First-principles data

## zinc blende magnesium telluride
HSE06 results
calculated minimum direct band gap: 3.264 eV
experiment: band gap 3.6 eV

## PbHg5Se2Te4 in Cm, #8, 2 GPa
r²SCAN+rVV10 results
calculated minimum direct band gap: 0.189 eV

## ScAlCO in R-3m
sX-LDA results
calculated minimum direct band gap: 2.076 eV

## HfZrN2O in I4mm, #107, 3 GPa
r²SCAN0 results
calculated minimum direct band gap: 4.296 eV